Computed values

We ran DFT-PBEsol on infinite-layer SrCuO2 [P4/mmm] (-1.5% uniaxial strain along [001]) and found that its average volume per atom is 12.9 Å3/atom.
We ran DFT (LDA) on rock salt CdS [No. 225] and found that its average volume per atom is 19.1 Å3/atom. Experiment gives CdS (F-43m) a volume of 24.81 Å³/atom (diffraction).